Computed values

InAlPAs (P3m1, No. 156), Al(In)[0] center (site 3 of 3), 36-atom cell
functional: PBE
calculated largest gap near E_F: 0.986 eV
calculated energy of the lowest unoccupied state relative to the highest occupied state: 0.986 eV

Zr3TiO8 (I-42m, No. 121), Ti(i)[0] center, 24-atom cell
functional: PBEsol
calculated largest gap near E_F: 2.164 eV
calculated energy of the lowest unoccupied state relative to the highest occupied state: 0.466 eV

Al5GaNP2As3 (Cm, No. 8), V(As)[0] center (site 1 of 3), 36-atom cell
functional: PBEsol
calculated largest gap near E_F: 0.469 eV
calculated energy of the lowest unoccupied state relative to the highest occupied state: 0.000 eV

Sb4Se3Te3 (P1, No. 1), Te(Se)[0] center (site 2 of 3), 30-atom cell
functional: r²SCAN0
calculated largest gap near E_F: 1.230 eV
calculated energy of the lowest unoccupied state relative to the highest occupied state: 1.230 eV
measured: undoped Sb2Se1.5Te1.5 (alloy): optical gap = 0.09 eV (optical properties)

GeSiO4 (I-4)
functional: HSE03
calculated largest gap near E_F: 6.491 eV
calculated energy of the lowest unoccupied state relative to the highest occupied state: 6.491 eV

A-lanthanum oxide, Cu(i)[0] center, under +2% of biaxial strain in the (0001) plane, 30-atom cell
functional: HSE06
calculated largest gap near E_F: 2.784 eV
calculated energy of the lowest unoccupied state relative to the highest occupied state: 0.930 eV
largest atomic spin magnetic moment: 0.193 μ_B
measured: undoped La2O3 (P-3m1): band gap = 5.5 eV (optical edge)

In2Ga2SSe3 (P3m1, No. 156), Cd(Ga) center (next to 1 Ga and 3 Se), 25% Cd
functional: r²SCAN+D3(BJ)
calculated largest gap near E_F: 0.486 eV
calculated energy of the lowest unoccupied state relative to the highest occupied state: 0.000 eV

chalcopyrite magnesium silicon nitride, V(Mg)[0] center, 32-atom cell
functional: PBE0
calculated largest gap near E_F: 2.405 eV
calculated energy of the lowest unoccupied state relative to the highest occupied state: 1.864 eV
total spin moment m_s of the cell: 2 μ_B
largest atomic spin magnetic moment: 0.342 μ_B
measured: undoped MgSiN2 (wurtzite-type superstructure, orthorhombic, Pna21): band gap = 5.6 eV (powder, X-ray absorption and emission spectroscopy)

LiSbTe2 (R-3m, No. 166), under -1% of biaxial strain in the (0001) plane (on the ordered crystal's own axes)
functional: r²SCAN
calculated largest gap near E_F: 1.001 eV
calculated energy of the lowest unoccupied state relative to the highest occupied state: 1.001 eV

Mg3ZnS4 (Pm-3m, No. 221)
functional: PBE0@PBE
calculated largest gap near E_F: 1.687 eV
calculated energy of the lowest unoccupied state relative to the highest occupied state: 1.687 eV

CdAl2S4 (cadmium thioaluminate) (I-4, No. 82)
functional: PBE0@PBE
calculated largest gap near E_F: 4.867 eV
calculated energy of the lowest unoccupied state relative to the highest occupied state: 4.867 eV
measured: band gap = 4.2 eV (tetragonal, approximate)

YbMg2SbBi (P3m1, No. 156)
functional: PBE
remark: 4f levels left out
calculated largest gap near E_F: 0.643 eV

MgI2 (magnesium iodide), Cl(I) center in a sheet, 1 in 24
functional: PBE
calculated largest gap near E_F: 3.625 eV
calculated energy of the lowest unoccupied state relative to the highest occupied state: 3.625 eV

β-AlGaO3
functional: HSEsol
calculated largest gap near E_F: 4.855 eV
calculated energy of the lowest unoccupied state relative to the highest occupied state: 4.855 eV
measured: AlGaO3 (alloy, R-3c): band gap = 6.45 eV (film, XPS energy-loss onset)

β-Ge3N4 (P63/m), neutral N vacancy (site 2 of 2), 28-atom cell
functional: PBE0
calculated largest gap near E_F: 2.346 eV
calculated energy of the lowest unoccupied state relative to the highest occupied state: 0.000 eV

Mg2CdSe2S (Cmc21, No. 36), As(Se) center, 25% As
functional: AM05
calculated largest gap near E_F: 1.200 eV
calculated energy of the lowest unoccupied state relative to the highest occupied state: 0.111 eV

Ge2SSe3 (C2, No. 5), Br(Se) center (site 1 of 2), under +2% of biaxial strain in the (100) plane ({001} on the underlying tetragonal axes), 1 in 18
functional: PBE
calculated largest gap near E_F: 0.936 eV
calculated energy of the lowest unoccupied state relative to the highest occupied state: 0.119 eV

C (carbon) (R-3m, No. 166), Ga(C) center, under +0.5% of biaxial strain in the (111) plane, 1 in 32
functional: PBE0
calculated largest gap near E_F: 4.118 eV
calculated energy of the lowest unoccupied state relative to the highest occupied state: 0.000 eV
measured: undoped C (diamond, Fd-3m): band gap = 5.5 eV (300 K)

Pb8SSe3Te4 (C2/m, No. 12), S(Se)[0] center (site 1 of 2), 32-atom cell
functional: HSE06@PBE
calculated largest gap near E_F: 0.804 eV
calculated energy of the lowest unoccupied state relative to the highest occupied state: 0.804 eV

layered hexagonal aluminum nitride, V(N)[0] center, 48-atom cell
functional: HSE06
calculated largest gap near E_F: 2.919 eV
calculated energy of the lowest unoccupied state relative to the highest occupied state: 0.000 eV
total spin moment m_s of the cell: 1 μ_B
largest atomic spin magnetic moment: 0.029 μ_B
measured: undoped AlN (phase not stated): band gap = 6.2 eV (extrapolated to 0 K, Varshni fit)

Zn2SeTe (R3m, No. 160), Bi(Se) center, 14.3% Bi
functional: PBE
remark: doubtful: the moment doesn't fit the electron count, so bands are partly filled on this k-mesh
calculated largest gap near E_F: 0.534 eV
calculated energy of the lowest unoccupied state relative to the highest occupied state: 0.000 eV
measured: undoped ZnSe0.5Te0.5 (alloy, F-43m): band gap = 2.3 eV

Ge3Si3N8 (R3, No. 146)
functional: PBE
calculated largest gap near E_F: 3.125 eV
calculated energy of the lowest unoccupied state relative to the highest occupied state: 3.125 eV

TiSnO4 (F-43m, No. 216), Sb(Ti) center, 1 in 4
functional: PBEsol
calculated largest gap near E_F: 2.033 eV
calculated energy of the lowest unoccupied state relative to the highest occupied state: 0.061 eV

Hf3ZrS6Se2 (Cm), neutral Se-on-S antisite (site 4 of 6), 24-atom cell
functional: HSE06@PBE
calculated largest gap near E_F: 1.246 eV
calculated energy of the lowest unoccupied state relative to the highest occupied state: 1.246 eV

YSc4N5 (Immm), neutral N vacancy (site 3 of 3), 30-atom cell
functional: LDA
calculated largest gap near E_F: 0.459 eV
calculated energy of the lowest unoccupied state relative to the highest occupied state: 0.000 eV

WMoSe3Te (Imm2, No. 44), V(Mo)[0] center, 24-atom cell
functional: optB88-vdW
calculated largest gap near E_F: 0.225 eV
calculated energy of the lowest unoccupied state relative to the highest occupied state: 0.052 eV

WMoS3Se (P3m1), neutral S vacancy (site 3 of 6), 36-atom cell
functional: optB88-vdW
calculated largest gap near E_F: 0.270 eV
calculated energy of the lowest unoccupied state relative to the highest occupied state: 0.120 eV

CaPbF4 (P21/m)
functional: HSE06@PBE
calculated largest gap near E_F: 6.250 eV
calculated energy of the lowest unoccupied state relative to the highest occupied state: 6.250 eV

Mg2SiO4 (magnesium orthosilicate) (I41/amd, No. 141)
functional: PBE0
calculated largest gap near E_F: 7.673 eV
calculated energy of the lowest unoccupied state relative to the highest occupied state: 7.673 eV
measured: Mg2SiO4 (forsterite, Pnma): band gap = 8.8 eV

HfPtS4 (C2/m, No. 12)
functional: r²SCAN+D3(BJ)
calculated largest gap near E_F: 0.771 eV
calculated energy of the lowest unoccupied state relative to the highest occupied state: 0.771 eV

CdZn2O3 (P63mc, No. 186)
functional: mBJ
calculated largest gap near E_F: 1.782 eV
calculated energy of the lowest unoccupied state relative to the highest occupied state: 1.782 eV

SnGe2Si3N8 (Pm), Al substituting for Si (site 2 of 3), 1 in 9
functional: PBE
remark: doubtful: the moment doesn't fit the electron count, so bands are partly filled on this k-mesh
calculated largest gap near E_F: 2.235 eV
calculated energy of the lowest unoccupied state relative to the highest occupied state: 0.000 eV